crystal  symmetry  case  functional  remark  result  measured
CoI2  -  free-standing 2D crystal  HSE06 hybrid DFT  doubtful: this k-mesh is coarse for a metal  electron affinity 3.87 eV  -
Ba2I3Br  P-3m1  -  SevenNet-0 (machine-learned potential)  doubtful: the cell is unstable against strain in DFT  c11 19.64 GPa; c12 44.55 GPa; c13 9.02 GPa; c33 10.94 GPa; c44 6.63 GPa  -
triclinic Ag3AuHg2O8  P-1  +2% uniaxial strain along [100]  DFT-LDA  -  calculated E_g 0.68 eV  -
orthorhombic Na4Si3Ge  Pmm2  -0.5% biaxial strain in the (010) plane  WC  -  electronic density of states near the Fermi level (within about 0.2 eV) 0.260 states/eV per atom  -
cubic CH4  I-43m  -  rVV10  doubtful: two programs disagree under rVV10  lowest q = 0 optical phonon frequency ν_opt (minus sign if imaginary) 148.0 cm^-1  -
VNi5  F-43m  -  SOGGA  -  electronic density of states near the Fermi level (within about 0.2 eV) 0.820 states/eV per atom  -
monoclinic YTaN2O  C2/m  -  GGA-PBEsol  -  CBM effective mass 0.44 m₀  -
tetragonal Mg3HgAg2  P4/mmm  -  GGA-PBEsol  -  formation energy from the elements -0.27 eV atom⁻¹  -
L12 TiPt3  Pm-3m  -2% uniaxial strain along [110]  PBEsol+D3(BJ)  -  average volume per atom 14.3 A^3/atom  unstrained TiPt3 (Pm-3m): volume = 14.80 Å³/atom (diffraction)
triclinic Ta9S8  P1  -  PET-OMat-S (machine-learned potential)  -  lowest q = 0 optical phonon frequency ν_opt (minus sign if imaginary) 90.62 cm^-1  -
monoclinic WNb6  C2/m  -  PET-OMAD-S (machine-learned potential)  without LO-TO splitting  highest-frequency Γ mode without LO–TO splitting 193 cm^-1  -
rhombohedral TiZrSnS6  R3  -  BEEF-vdW  doubtful  hole conductivity effective mass (directional harmonic mean) 0.493 m₀  -
Ti2Mo2Ru  I4/mmm  -  MACE-MPA-0 (machine-learned potential)  without LO-TO splitting  highest-frequency Γ mode without LO–TO splitting 282 cm^-1  -
rhombohedral Al2Ga2BP5  R3m  R3m order with 29% unlike pairs  GGA-PBEsol  -  formation energy from the elements -0.31 eV atom⁻¹  -
NbMoTe4  -  sheet  GGA-PBEsol  -  electronic density of states near the Fermi level (within about 0.2 eV) 0.339 states/eV per atom  -
cubic Pt7Pd  Fm-3m  -  GGA-PBEsol  -  electronic density of states near the Fermi level (within about 0.2 eV) 1.830 states/eV per atom; polycrystalline shear modulus in the Voigt-Reuss-Hill approximation 71.27 GPa; Young's modulus E in the Hill approximation 197.1 GPa; c11 348.3 GPa; c12 246.6 GPa; c44 89.35 GPa  -
monoclinic Ti4Co2AuIn4  P2/m  -  SevenNet-l3i5 (machine-learned potential)  -  bulk modulus B_0 98 GPa  -
monoclinic Li2AgAsSeS3  Cm  -  mBEEF  -  median photon energy of the optical transitions 5.589 eV  -
rhombohedral AgI3  R-3m  at 6 GPa  HSE06 hybrid DFT  -  average volume per atom 32.8 A^3/atom  -
zinc-blende MgTe  -  -  DFT-LDA  -  calculated E_g 2.39 eV  band gap = 3.6 eV
hexagonal ZrGe  P63/mmc  started as NiAs type  GGA-PBEsol  -  electronic density of states near the Fermi level (within about 0.2 eV) 0.398 states/eV per atom; Fermi velocity averaged over the Fermi surface 3.941 10⁵ m/s; polycrystalline shear modulus in the Voigt-Reuss-Hill approximation 47.60 GPa; Young's modulus E in the Hill approximation 125.1 GPa; energy difference ΔE with respect to the Pnma phase 297.7 meV per atom; isotropic Poisson ratio (VRH) 0.315  -
B2 ScRh  Pm-3m  -  r2SCAN meta-GGA  doubtful: two programs disagree under PBEsol  refractive index at 589 nm 1.661; k at 193 nm 2.748  -
tetragonal LaPt2Zn2  I4/mmm  -  MACE-MPA-0 (machine-learned potential)  -  bulk modulus B_0 93 GPa  -
orthorhombic Hf2MgSi2  Immm  -  GGA-PBEsol  -  electronic density of states near the Fermi level (within about 0.2 eV) 0.297 states/eV per atom  -
tetragonal Pb5Ge3O8  I4mm  -  SevenNet-l3i5 (machine-learned potential)  -  average volume per atom 19.4 A^3/atom  -
tetragonal CsSn4Bi3  P4/mmm  -  HSE06 hybrid DFT  doubtful: it includes the strain energy of another functional's geometry  formation energy from the elements -0.01 eV atom⁻¹  -
HfCuIn  P-62m  +1.5% biaxial strain in the (0001) plane  HSE06 hybrid DFT  -  electronic density of states near the Fermi level (within about 0.2 eV) 0.268 states/eV per atom  -
monoclinic GeSeS  P2/m  -  MACE-MPA-0 (machine-learned potential)  -  polycrystalline shear modulus in the Voigt-Reuss-Hill approximation 8.24 GPa; Young's modulus E in the Hill approximation 23.54 GPa; isotropic Poisson ratio (VRH) 0.429; polycrystalline longitudinal sound velocity 3.958 km/s; v_t (polycrystal) 1.395 km/s; Debye temperature Θ_D from the average sound velocity 163.6 K  -
cubic MgTiFe4  F-43m  -0.5% uniaxial strain along [111]  GGA-PBEsol  doubtful  average volume per atom 12.3 A^3/atom  -
triclinic Sr2CaGa2P4  P1  +0.5% uniaxial strain along [100]  r2SCAN meta-GGA  -  hole conductivity effective mass (directional harmonic mean) 0.352 m₀  -
AlScGe2O7  C2  -  revTPSS  -  CBM effective mass 0.41 m₀  -
orthorhombic BaSr4Ca  Amm2  -  BEEF-vdW  doubtful: it includes the strain energy of another functional's geometry  formation energy from the elements 0.02 eV atom⁻¹  -